As measured, bulk SiBiTe3 (R-3) has a band gap of 0.25 eV (infrared absorption edge). When a two-dimensional structure of SiBiTe3 (space group R-3) (2 ML) is calculated with HSE06+D3, the computed energy band gap is 1.65 eV.

We ran HSEsol on CaCoF4 (space group I41/a) and found that its computed energy band gap is 5.45 eV.